DFT results

Q: What does r2SCAN meta-GGA give for a neutral missing gallium atom in tetragonal Al1 Co1 Ga4 (I4/mcm, #140) (relative to the pure elements, supercell of 24 atoms)?
A: The ΔE_f is 0.62 eV.

Task: estimate the r2SCAN meta-GGA result for P substituting for Ge (site 7 of 7) in Ge7Si5C2 (R3m) (4.76% P).
Answer: lattice constant a 3.739 Å, c-axis lattice parameter 64.35 Å, average distance from the dopant site to its nearest neighbor 1.855 Å and lattice volume change on a per-atom basis -0.537 %

Q: What does HSE06 hybrid DFT give for S substituting for O (site 1 of 3) in Sr2SnO4 (P42/ncm) (1 in 16)?
A: The computed width of the largest electronic gap close to E_F is 3.581 eV and the computed energy of the lowest unoccupied state relative to the highest occupied state is 3.581 eV.
As measured, undoped Sr2SnO4 (Cmce) has an optical gap of 4.6 eV (roughly, at an unstated temperature, by optical absorption).

Q: What does HSE06 hybrid DFT give for a (010) film of Al5P3As2 (about 8 Å thick ({110} on the underlying cubic axes))?
A: The electron affinity is 4.17 eV.